First-principles data

formula & space group & case & theory & remark & result & measured \\
\hline
Cu7ScO12 & Im-3 & - & DFT-LDA & - & theoretical Eg 0.00 eV & - \\
SnGa2NiAg2La3 & Cm & - & r²SCAN & - & density 7.532 g/cm3; average nearest-neighbor distance 2.864 Å; cell length a 15.10 Å; b-axis length 8.416 Å; lattice parameter c 7.593 Å; conventional unit cell angle β 119.8 degrees & - \\
Zn2BeSe2Te & P3m1 & (10-10) plane strained biaxially by +2.25% & TM & - & orientationally averaged effective hole mass (harmonic average) 0.320 m_e & - \\
K2PdHg2Cl8 & C2/m & -1.5% biaxial strain in the (100) plane & GGA-PBEsol & - & elastic strain energy 1.230 meV/atom; mean in-plane stress (negative in compression) -0.412 GPa & - \\
Au5W & P-62m & - & GGA-PBEsol & - & optical reflectivity at a wavelength of 589 nm 49.39 %; real refractive index (589 nm) 3.565; imaginary refractive index (589 nm) 2.709; imaginary refractive index (193 nm) 2.019 & - \\
VBaNaF6 & P312 & (0001)-plane biaxial strain: +1%, cell clamped out of plane & GGA-PBEsol & - & maximum atom-resolved spin moment 1.799 μB; elastic strain energy 1.021 meV/atom; mean in-plane stress (negative in compression) 1.125 GPa & - \\
Ni3GeS4 & Pmm2 & - & r²SCAN & - & heat of formation -0.37 eV/atom & - \\
ordered Sc1.5In0.5N & P63/mmc & - & PET-OMat-S (machine-learned potential) & - & compression modulus 108 GPa & - \\
PtCoMnHf & Pmmm & lattice fixed to that of VMnCoPt & r²SCAN & - & theoretical Eg 0.00 eV & - \\
PbSnSeTe & P4mm & -1.5% uniaxial strain along [001] & GGA-PBEsol & - & mean ε_trans 0.082 % & - \\
51R-silicon carbide & - & +2.4% uniaxial deformation along [0001] & r²SCAN & - & mean ε_trans -0.164 % & - \\
AuYOS & Cmme & lattice fixed to that of LaAuOS & HSE & - & theoretical Eg^dir 1.338 eV & - \\
InTa7 & Cmmm & - & PET-OMat-S (machine-learned potential) & - & Hill-averaged shear modulus GH 64.70 GPa; Young's modulus (Voigt–Reuss–Hill average) 171.5 GPa; Poisson's ratio (Hill) 0.326; longitudinal sound speed in the polycrystalline material 4.036 km s⁻¹; polycrystalline shear wave velocity 2.053 km s⁻¹; elastic Debye temperature θD 258.1 K & - \\
IrCu3 & C2/m & +2% biaxial strain in the (001) plane & GGA-PBEsol & - & DOS near EF (about ±0.2 eV) 0.670 states/eV per atom; average vF 3.769 10⁵ m/s; elastic strain energy 5.619 meV/atom; mean in-plane stress (negative in compression) 3.382 GPa & - \\
Al2GaScN4 & Pm & Pm-ordered, unlike-pair fraction 62% & GW (G₀W₀@HSE06) & - & theoretical Eg 4.94 eV & - \\
SnZrSi2O8 & I-4 & (001) plane strained biaxially by -1.5% & GGA-PBEsol & - & effective mass of electrons 0.47 m_e & - \\
Cu3Cr & Pmmn & (001) plane strained biaxially by +1% & r²SCAN & - & net magnetic moment μ 0.00 Bohr magnetons per atom & - \\
Cd3Mg3S2Te4 & Pm & - & DFT-LDA & - & effective mass of electrons 0.14 m_e & - \\
zinc blende manganese(II) telluride & - & (111) plane strained biaxially by +0.75% & DFT-LDA & - & volume per atom 28.2 Å3/atom & unstrained MnTe (P63/mmc): volume = 26.62 Å³/atom (diffraction) \\
andalusite (Al2SiO5) & - & - & HSE & - & lowest photon energy hν with α ≥ 10 μm⁻¹ 8.725 eV; optical reflectivity at a wavelength of 589 nm 5.082 %; real refractive index (589 nm) 1.582; imaginary refractive index (589 nm) 0.000; real refractive index (193 nm) 1.701; imaginary refractive index (193 nm) 0.000 & refractive index = 1.639 (andalusite) \\
BiCdIn3 & P21/m & - & AM05 & doubtful & DOS near EF (about ±0.2 eV) 0.438 states/eV per atom & - \\
AlPtLaO6 & P312 & (10-10) plane strained biaxially by -2% & BLYP & - & volume per atom 13.5 Å3/atom & - \\
inverse Heusler Mn2CoAl & F-43m & - & DFT-LDA & doubtful: the gap is so narrow that the bands may be crossed or inverted & theoretical Eg 0.03 eV & - \\
VNbK2S4 & P-6m2 & - & SevenNet-0 (machine-learned potential) & - & heat of formation -1.05 eV/atom & - \\